Computed values

LC-ωPBE predicts that LaSbS2Br2 in P21/c (on the r2SCAN+rVV10 structure) has a calculated bandgap of 7.7 eV.
r²SCAN+D4 gives Magnéli phase V₄O₇ a volume per atom of 10 A^3/atom. As measured, it has a volume of 9.82 Å³/atom (diffraction).
AM05 gives RbBO2 in R-3c an a of 13.196 Å and a unit cell dimension c of 7.995 Å. In the lab, it shows a = 13.157, c = 7.743 Å (293 K).
PBE0 gives MgCu2-type ZrFe₂ an a of 7.219 Å. In experiments on it, a = 7.074 Å.
revPBE predicts that zircon-type YbVO₄ (remark: the same as without the splitting, since it is a metal in revPBE) has a highest vibrational frequency at Γ including longitudinal-transverse optical splitting of 850 cm-1.
BLYP gives UO2 in Fm-3m a volume per atom of 14 A^3/atom. In experiments on UO2 (Fm-3m), the volume is 13.63 Å³/atom (diffraction).
PBE gives Ti2SnC MAX phase in P63/mmc a formation energy of -0.7 eV atom⁻¹.
vdW-DF-cx gives monoclinic TeCl₄ in C2/c, #15 a calculated bandgap of 3.0 eV.